formula	space group	system	theory	result	experiment
CoAgCu6	P4/mmm	-2% biaxial strain in the (001) plane	DFT (PBE)	electron spin polarization in an energy window around E$_F$ -59.64 %; largest atomic spin magnetic moment 1.387 μ_B; ΔE vs. the undeformed cell 5.440 meV atom⁻¹	-
Pb2ZrTiO6	Pmm2	+1% biaxial strain in the (010) plane	DFT (PBEsol)	ΔE vs. the undeformed cell 1.349 meV atom⁻¹; avg. in-plane stress (+ = tension) 1.837 GPa	-
Hf$_2$ZrNiSi$_4$	Pm	-	DFT (PBE)	density of electronic states g(E) within roughly 0.2 eV on either side of the Fermi level 0.523 states/eV per atom	-
SrMnOS	Pmmm	-	DFT (PBE)	mean atomic volume 19.5 Å^3/atom	-
SrCaRu$_2$O$_6$	I$\bar{4}$2m	under biaxial strain of +2% in the (001) plane	DFT (PBEsol)	ε$_{zz}$ (z normal to the (001) plane) -3.298 %	-
HInO$_2$	Pmn2$_1$	-	DFT (PBE)	mean atomic volume 10.4 Å^3/atom	volume = 9.80 Å³/atom (diffraction)
In$_2$PSb	P3m1	P = 3 GPa	WC	density of electronic states g(E) within roughly 0.2 eV on either side of the Fermi level 0.045 states/eV per atom	-
TaSi$_3$C$_3$Sn	Pmm2	-	DFT (PBE)	density of electronic states g(E) within roughly 0.2 eV on either side of the Fermi level 0.348 states/eV per atom	-